{"formula": "B3AlSb3As", "sg": "Amm2", "case": "at 1.5 GPa", "xc": "AM05", "average volume per atom [A^3/atom]": 19.1}
{"formula": "V3Mo5", "sg": "Im-3m", "xc": "PBEsol", "average volume per atom [A^3/atom]": 14.4}
{"formula": "MgZn2N2", "sg": "P-3m1, No. 164", "case": "-1% biaxial strain in the (0001) plane", "xc": "PBEsol", "average volume per atom [A^3/atom]": 10.7}
{"formula": "Na2CuAsTe4", "sg": "I-42m", "xc": "MACE-MPA-0 (machine-learned potential)", "average volume per atom [A^3/atom]": 34.2}
{"formula": "MgGa2As2O7", "sg": "R32, No. 155", "xc": "MACE-MPA-0 (machine-learned potential)", "average volume per atom [A^3/atom]": 14.4}
{"formula": "BaAgP", "sg": "P63/mmc", "xc": "LDA", "average volume per atom [A^3/atom]": 24.4, "experiment": "volume = 25.76 Å³/atom (diffraction)"}
{"formula": "Cu3Nb2O8", "sg": "P-1, No. 2", "xc": "HSE12s", "remark": "not the ground state", "average volume per atom [A^3/atom]": 11.4}
{"formula": "Cu2CdSnS2Te2", "sg": "Fmm2", "xc": "r2SCAN", "average volume per atom [A^3/atom]": 25.5}
{"formula": "WFe2Ni", "sg": "P4/mmm", "case": "at 5 GPa", "xc": "PET-OMat-S (machine-learned potential)", "average volume per atom [A^3/atom]": 11.5}
{"formula": "zinc sulphide", "sg": "P63mc, No. 186", "case": "-0.5% uniaxial strain along [1-100]", "xc": "r2SCAN", "average volume per atom [A^3/atom]": 19.5, "experiment": "unstrained ZnS (16-layer polytype, P63mc): volume = 19.78 Å³/atom (diffraction)"}
{"formula": "KVBr6", "sg": "F-43m, No. 216", "xc": "HSE06", "average volume per atom [A^3/atom]": 35.8}
{"formula": "S", "sg": "C2221", "case": "-1.5% biaxial strain in the (001) plane", "xc": "LDA", "average volume per atom [A^3/atom]": 21.5, "experiment": "unstrained S (Fddd): volume = 25.52 Å³/atom (diffraction)"}